Computed values

Q: What does CHGNet 0.3.0+D3(BJ) (machine-learned potential) give for Al2InO6Yb (P-3m1, #164) (at 10 gigapascals)?
A: The average volume per atom is 10.6 Å3/atom.

Q: What does LDA give for Ge (Ia-3)?
A: The average volume per atom is 20.4 Å3/atom.
In the lab, Ge (Fd-3m) shows a volume of 22.63 Å³/atom (diffraction).

Q: What does PBEsol give for cubic Heusler GaMnNi2?
A: The mean density of states in a window of roughly ±0.2 eV centred on EF is 0.679 states/eV per atom, the mean magnitude of the group velocity on the Fermi surface is 4.213 10⁵ m/s, the spin polarization near the Fermi level is -30.83 %, the Hill shear modulus is 42.76 GPa, the modulus of elasticity (Hill average) is 119.1 GPa and the elastic stiffness c11 is 190.4 GPa.
Measurements on GaMnNi2 (Fm-3m) find a C11 of 152 GPa (L2_1 austenite, single crystal, 300 K, near-stoichiometric, ultrasound).

Q: What does r²SCAN give for Co2NiSi6 (P-3m1, #164) (-3.6% equibiaxial strain in (0001))?
A: The calculated bandgap energy is 0.00 eV.

Task: estimate the SevenNet-0 (machine-learned potential) result for CdMnS2 (P3m1, #156) (remark: not the ground state; without LO-TO splitting).
Answer: maximum zone-center phonon frequency (no LO-TO splitting) 277 cm^-1

Task: estimate the PBEsol result for CsCl-type BrCs (-1.2% equibiaxial strain in (110)).
Answer: theoretical density 4.688 g/cm^3, average nearest-neighbour interatomic distance 3.634 Å, minimum first-shell coordination distance d_min of Br 3.634 Å, maximum first-shell bond length around bromine 3.684 Å and strain along the (110) plane normal 0.831 %
Measurements on unstrained BrCs (CsCl structure, Pm-3m) find a density of 4.45 g/cm³ (293 K, X-ray).

Task: estimate the r²SCAN result for a 2D slab of HfSSe (remark: doubtful).
Answer: conduction band minimum below the vacuum level 5.00 eV

Task: estimate the PBE result for Li2NbO6V (P4/m, #83) (in the Li2TaNbO6 lattice) (remark: doubtful).
Answer: directionally averaged hole effective mass (harmonic mean) 1.922 m0